Computed values

HfTiSe4 [Pc], (010) surface, 19.4 Å film
functional: PBEsol
IP: 5.69 eV

ordered Zr<sub>0.5</sub>Ti<sub>0.5</sub>Si<sub>2</sub> [F222, no. 22], (110) facet, 8.6 Å slab
functional: PBE
surface formation energy: 1.98 J m-2

ordered Hf<sub>0.5</sub>Ti<sub>0.5</sub>Si<sub>2</sub> [Amm2, no. 38]
functional: PET-OMAD-S (machine-learned potential)
bulk modulus B: 133 GPa

MoSiC<sub>2</sub> [P-4m2, no. 115], neutral antisite silicon on the carbon sublattice, 32 atoms per supercell, pure elements as reference
functional: PBEsol
formation energy E<sub>f</sub>: 0.28 eV

ordered ZnS<sub>0.8</sub>Se<sub>0.2</sub> [R3m, no. 160]
functional: optB88-vdW
effective mass of electrons: 0.16 m₀

ordered MoS<sub>0.25</sub>Se<sub>0.25</sub>Te<sub>1.5</sub> [Pm, no. 6], bismuth substitutional on molybdenum (site 1 of 4), site fraction 1/8
functional: r2SCAN+rVV10
remark: doubtful: it includes the strain energy of another functional's geometry
substitutional energy: 3.63 eV

ordered In<sub>0.5</sub>Ga<sub>0.5</sub>P<sub>0.5</sub>Sb<sub>0.5</sub> [P3m1, no. 156], (11-20) facet, 8.4 Å slab
functional: r2SCAN
IP: 5.02 eV

AlGa<sub>2</sub>N<sub>3</sub> [Imm2, no. 44], (010) facet, 14.3 Å slab
functional: revPBE
IP: 5.72 eV

CuTe [Fm-3m, no. 225], (110) facet, 9.5 Å slab
functional: LDA
WF: 4.90 eV

ordered YTa<sub>0.5</sub>Nb<sub>0.5</sub>O<sub>4</sub> [C2, no. 5], neutral yttrium monovacancy (site 2 of 2), 24 atoms/cell
functional: r2SCAN
net spin magnetization integrated over the cell: 3 μ_B
largest local spin magnetic moment μ<sub>spin</sub>: 0.557 μ_B

β-GaSe [P6<sub>3</sub>/mmc, no. 194], two-dimensional crystal, 1L
functional: PBE+D3(BJ)
IP: 5.86 eV
measured: GaSe (P-6m2): ionisation energy = 5.4 eV (ultraviolet photoemission in ultrahigh vacuum)

CoScSi [Pnma, no. 62], (010) facet, 8.0 Å slab
functional: MACE-MPA-0 (machine-learned potential)
surface formation energy: 1.98 J m-2

ordered Mg<sub>0.8</sub>Cd<sub>0.2</sub>S [R3m, no. 160]
functional: B3LYP
computed largest gap near E<sub>F</sub>: 3.648 eV
computed HOMO-LUMO energy gap ΔE<sub>HL</sub>: 3.648 eV

Al<sub>2</sub>Zn [P-3m1, no. 164], neutral interstitial carbon atom, 24 atoms/cell
functional: PBEsol
near-Fermi-level density of states (DOS, window half-width ≈ 0.4 eV): 0.324 states/eV per atom

CdZnS2 [P3m1]
functional: HSE06@PBE
computed largest gap near E<sub>F</sub>: 2.326 eV
computed HOMO-LUMO energy gap ΔE<sub>HL</sub>: 2.326 eV

Zn<sub>3</sub>CdMg<sub>2</sub>Se<sub>6</sub> [P31m, no. 157]
functional: LDA
average high-frequency dielectric constant: 6.508